Computed values

Formula	Symmetry	System	Functional	Remark	Result	observed
Ca1 Cd1 F4	I4₁/amd	with the lattice vectors of CaZnF₄	r2SCAN meta-GGA	-	static relative permittivity 6.8	-
BeCd2O3	Imm2	-	RPA@r²SCAN	-	formation energy per atom -1.68 eV/atom	-
Al5 As3 In1 Sb3	P3m1	(112̄0)-plane biaxial strain: -1.5%	SCAN	-	calculated Eg 0.66 eV	-
L12 MnNi₃	Pm3̄m	(001)-plane biaxial strain: +1.6%, cell clamped out of plane	r2SCAN meta-GGA	-	total magnetic moment per atom 1.40 μB/atom	unstrained MnNi3 (Cu3Au type (L1_2), Pm-3m): saturation moment per atom 1.02 μB
Ga1 N1 P1 Sb1	P3m1	-	HSE06 hybrid DFT	-	second-order elastic constant C44 19.12 GPa; VRH Poisson's ratio 0.313; polycrystalline longitudinal elastic wave velocity vl 4.468 km s⁻¹; transverse acoustic velocity vT in polycrystalline form 2.331 km s⁻¹; Debye temperature (elastic) 291.8 K	-
ordered Si₀.₁Ge₀.₉	I4̄m2	-	DFT (PBEsol)	without LO-TO splitting	highest Γ-point phonon frequency 388 cm^-1	-
ordered In₀.₆Ga₀.₄Sb	R3m	-	PET-OMat-S (machine-learned potential)	-	Hill-averaged shear modulus GH 19.62 GPa; VRH-averaged elastic modulus E 50.19 GPa; second-order elastic constant C11 67.67 GPa; second-order elastic constant C12 25.66 GPa; second-order elastic constant C13 19.79 GPa; second-order elastic constant C33 75.31 GPa	-
CsCl-type RhIn	Pm-3m	-3% biaxial strain in the (001) plane	r2SCAN meta-GGA	-	cell volume per atom 16.4 Å³ per atom	unstrained RhIn (Pm-3m): volume 16.32 Å³/atom (diffraction)
GeS2	Ibam	-	DD-r²SCANH	-	calculated min. direct gap 3.918 eV	-
ordered MoAs₀.₅P₀.₅	Pmn2₁	-	r2SCAN meta-GGA	-	mean density of states in a window of roughly ±0.2 eV centred on EF 0.482 states/eV per atom	-
Mo2 O4 Sr1	I4₁/amd	-	DFT (PBEsol)	-	total magnetic moment per atom 0.00 μB/atom	-
Ag3 Al4 Ni1	P4/mmm	-	r2SCAN meta-GGA	-	lowest zone-centre optic mode frequency (negative when imaginary) 44.70 cm^-1	-
La1 N6 W2 Y1	Amm2	-	PET-OMAD-S (machine-learned potential)	-	cell volume per atom 14.3 Å³ per atom	-
Hf1 Pt1 Si1	F4̄3m	-	DFT (PBEsol)	-	static relative permittivity 19.1	-
BaAuZnGe2	I4mm	-	DFT (PBEsol)	-	(ρλ)_ab 21.98 10⁻¹⁶ Ω m²; c-axis resistivity–mean free path product 20.29 10⁻¹⁶ Ω m²; VRH Poisson's ratio 0.291; polycrystalline longitudinal elastic wave velocity vl 3.721 km s⁻¹; transverse acoustic velocity vT in polycrystalline form 2.021 km s⁻¹; Debye temperature (elastic) 240.3 K	-
Mg1 Na1 O2 Rb1	C2/c	(001)-plane biaxial strain: +3%	r²SCAN+D3(BJ)	-	E_strain 8.973 meV per atom; average in-plane stress (tensile positive) 2.960 GPa	-
In3 S1 Se1	P2/m	-	N12	-	formation energy per atom -0.25 eV/atom	-
ordered Ga₀.₇₅Al₀.₂₅N	P3m1	(0001)-plane biaxial strain: +1.2%	DFT (PBEsol)	-	calculated Eg 2.24 eV	Ga0.75Al0.25N (alloy, amorphous): optical gap 4.1 eV (film, from transmission cutoff near 300 nm, UV-visible transmission)
scheelite calcium tungsten oxide	-	(001)-plane biaxial strain: +1.5%	DFT (PBEsol)	-	E_strain 2.982 meV per atom; average in-plane stress (tensile positive) 2.390 GPa	-
AlB2-type scandium diboride	-	under uniaxial strain of +3% in the [0001] direction	HSE06 hybrid DFT	-	mean density of states in a window of roughly ±0.2 eV centred on EF 0.236 states/eV per atom; mean Fermi speed 7.245 10⁵ m/s; E_strain 10.81 meV per atom; applied uniaxial stress (σ > 0 for tension) 11.42 GPa	-
NiAs-type scandium monotelluride	-	+3% axial strain along [112̄0] at fixed cross-section	r²SCAN+SOC	doubtful	mean Fermi speed 2.791 10⁵ m/s	-
B1 Cl1 N2 Zn2	C2/c	-	PET-MAD-S 1.6 (machine-learned potential)	-	Hill-averaged shear modulus GH 33.22 GPa; VRH-averaged elastic modulus E 89.12 GPa; VRH Poisson's ratio 0.341; polycrystalline longitudinal elastic wave velocity vl 5.816 km s⁻¹; transverse acoustic velocity vT in polycrystalline form 2.855 km s⁻¹; Debye temperature (elastic) 396.8 K	-
Ta6Cd3Ag	Amm2	-	r²SCAN+SOC	-	formation energy per atom 0.17 eV/atom	-
B1 Si1 Ta2	P6₃/mmc	-	r2SCAN meta-GGA	-	ρ 11.66 g/cm^3; average nearest-neighbour interatomic distance 2.355 Å; a-axis lattice constant 3.264 Å; c-axis length 12.38 Å; average Si-site bond length (12 nearest neighbors) 2.950 Å	-